Computed values

formula	symmetry	system	functional	remark	result	measured
TiMoReS₆	#156	-	HSE06 hybrid DFT	-	electronic DOS in a window of about ±0.2 eV centered on the Fermi energy 0.271 states/eV per atom; maximum local spin moment 0.124 μ_B	-
Zr₃Co₈In	#156	ferromagnetic	HSE06 hybrid DFT	-	theoretical Eg 0.00 eV	-
UCo₂Ge₂	#139	(001) biaxial strain, ε = +1.6%	r2SCAN meta-GGA	-	net magnetization 0.82 μB per atom	-
wurtz-stannite MgCu₂SiS₄	-	+1.5% biaxial strain in (100), no Poisson relaxation	DFT-LDA	-	theoretical smallest valence-to-conduction band gap at the same k-point 1.772 eV	unstrained MgCu2SiS4 (Pmn21): band gap = 3.2 eV (powder, UV/Vis/NIR diffuse reflectance)
C₉H₅N	#2	(010) biaxial strain, ε = +1.5%	HSE06+D3(BJ)	doubtful: the cell may not be fully relaxed	CBM effective mass 2.19 m_e	-
SrAuSn₂Ge	#107	-	BEEF-vdW	-	V/N 27.1 Å³ per atom	-
BaTeCl6	C2	-	HSE06 hybrid DFT	-	theoretical smallest valence-to-conduction band gap at the same k-point 2.947 eV	-
C₃F₆	#2	pressure: 4 GPa	r2SCAN+D3(BJ)	without LO-TO splitting	ω_max(Γ) 1837 cm⁻¹	-
Ce2PdIn8	P4/mmm	+3% uniaxial strain along [100], other dimensions held	r2SCAN meta-GGA	-	net magnetization 0.19 μB per atom	-
W₃MoO₁₂	#25	-	r2SCAN meta-GGA	-	ΔEf -2.25 eV/atom	-
W₄SeTe₇	#6	+0.8% uniaxial strain parallel to [100]	rev-vdW-DF2	-	CBM effective mass 0.50 m_e	-
LaNi2Sb2	I4/mmm	-	DFT (PBEsol)	-	lowest zone-center optical phonon frequency (negative if imaginary) -41.74 cm⁻¹	-
TiPt₂S₆	#148	pressure: 6 GPa	r2SCAN+D3(BJ)	-	theoretical smallest valence-to-conduction band gap at the same k-point 0.629 eV	-
USb	Fm-3m	-	r2SCAN meta-GGA	-	V/N 32.1 Å³ per atom	volume = 29.85 Å³/atom (diffraction)
KPdAu₃C₆N₆	#149	-	r2SCAN meta-GGA	doubtful	c 8.048 Å	-
TaCr₅	#65	-	mBEEF	-	V/N 12.1 Å³ per atom	-
Cr₃Sn	#223	-	r2SCAN+rVV10	-	ΔEf 0.45 eV/atom	-
BaRuPF	P4/nmm	-	DFT (PBEsol)	-	ΔEf -2.07 eV/atom	-
C₄H₆N₂O₄	#2	-	HSE06+D3(BJ)	doubtful	hole conductivity effective mass (directional harmonic mean) 4.120 m_e	-
Hf6NiAs2	P-62m	-	SevenNet-l3i5 (machine-learned potential)	without LO-TO splitting	ω_max(Γ) 221 cm⁻¹	-
PdFeO₂	#166	-	r2SCAN meta-GGA	doubtful: the cell may not be fully relaxed	net magnetization 1.11 μB per atom	-
Cd₂HgZnSe₄	#44	-	OFR2	-	theoretical Eg 0.26 eV	-
Nb2MoS4Se2	P-6m2	-	rev-vdW-DF2	-	V/N 20.0 Å³ per atom	-
LiTiCoSn	#216	-	DFT (PBEsol)	-	static k value 38.6	-
Pt4CoCuAl6	I4/mmm	+1% biaxial strain in the (001) plane	WC	-	electronic DOS in a window of about ±0.4 eV centered on the Fermi energy 0.361 states/eV per atom	-
Zn₃In₂Se₆	#146	-	HSE06 hybrid DFT	-	lattice constant a 7.039 Å; c 20.03 Å; mass density 5.215 g/cm3; mean nearest-neighbour distance 2.485 Å; minimum first-shell coordination distance d_min of Se 2.407 Å; longest Se bond length in the first coordination shell 2.640 Å	-
SrMg₂P₂O₈	#148	fixed SrMg₂As₂O₈ cell	HSE06 hybrid DFT	-	theoretical Eg 6.73 eV	-
C₂₂H₁₅I₂O₆P	#1	-	HSE06+D3(BJ)	doubtful	CBM effective mass 3.76 m_e	-
PbVO₃	#11	-	AM05+U	-	maximum local spin moment 1.056 μ_B	-
Ti₃Mo₂	#166	-	r2SCAN meta-GGA	-	ΔEf -0.11 eV/atom	-
Ba6Ni5O15	R32	at 9 GPa	r2SCAN meta-GGA	-	net magnetization 0.08 μB per atom	-
PbMg₂O₃	#71	-	TM	doubtful: it includes the strain energy of another functional's geometry	ΔEf -2.15 eV/atom	-